DFT results

| crystal | symmetry | system | theory | remark | theoretical band gap [eV] | experimental value |
|---|---|---|---|---|---|---|
| YPt2Sb2 | I4/mmm | - | MS2 | - | 0.00 | - |
| LaLuAl2O6 | Fm-3m | - | PW91 | - | 3.32 | - |
| ordered Sn0.5Si0.5C | P3m1 | uniaxial strain ∥ [0001]: -2% | RPBE | - | 0.85 | - |
| Mg2ZnO3 | P-6m2 | uniaxial strain ∥ [1-100]: -1.2% | GGA-PBE | - | 1.86 | - |
| WHfSTe3 | P-3m1 | - | HSE | - | 0.00 | - |
| hexagonal Pd2Si | - | at a pressure of 7.5 GPa | rev-vdW-DF2 | - | 0.00 | Pd2Si (P-62m) at ambient pressure: band gap 0 eV (a metal, no gap) |
| LiCdH2 | P4/mmm | - | r2SCAN+D3(BJ) | - | 0.00 | - |
| ordered GaP0.875As0.125 | F-43m | under biaxial strain of +1.5% in the (111) plane | HSE06@PBE | - | 1.85 | - |
| ilmenite-type MgGeO3 | R-3 | - | HSEsol | - | 5.76 | MgGeO3 (Pbca): optical gap 5.68 eV (polycrystal, 295 K, diffuse reflectance) |
| Sn3ZnO4 | Pmm2 | +3% (001) biaxial strain, out-of-plane dimension fixed | PBE0@PBE | - | 2.16 | - |
| Na2Cd3Te4 | P-43m | - | revPBE | - | 0.89 | - |
| PtNi3Ge4 | Pm | - | rSCAN | - | 0.00 | - |
| ordered Zr0.5Ti0.5O2 | P-4m2 | - | r2SCANh | - | 3.60 | Zr0.5Ti0.5O2 (alloy, Pbcn): band gap 3.65 eV (diffuse reflectance at room temperature) |
| forsterite (Mg2SiO4) | Pnma | uniaxial strain ∥ [100]: -0.75% | r²SCAN | - | 5.68 | unstrained Mg2SiO4 (forsterite, Pnma): band gap 8.8 eV (298 K, approximate value) |
| ZrO2 | Pca21 | -1% biaxial strain in the (001) plane | PBE0@PBE | - | 6.65 | ZrO2 (phase not stated): band gap 5.8 eV (gate oxide) |
| Ru3PtPdNi | Pmm2 | - | r²SCAN | - | 0.00 | - |
| PbGeP2 | P3m1 | - | PBE+D3(BJ) | doubtful: the gap is so narrow that the bands may be crossed or inverted | 0.08 | - |
| In3Ga3Al2As8 | P3m1 | under biaxial strain of +2.4% in the (0001) plane | GGA-PBEsol | - | 0.00 | - |
| Ti4Co7Ge3Si3 | R3m | under biaxial strain of -2% in the (0001) plane | LDA | - | 0.00 | - |
| InBNP | P3m1 | - | PBE+SOC | - | 0.00 | - |
| Si3As4 | I-43d | - | revPBE | - | 0.00 | - |
| InGa2P3 | Imm2 | under biaxial strain of +2% in the (001) plane | GW (G0W0@PBE) | - | 1.83 | - |
| Pb2HfSnO6 | P4/mmm | - | mBJ | - | 3.63 | - |
| B2AlP2As | P3m1 | - | HSE06@PBE | - | 1.31 | - |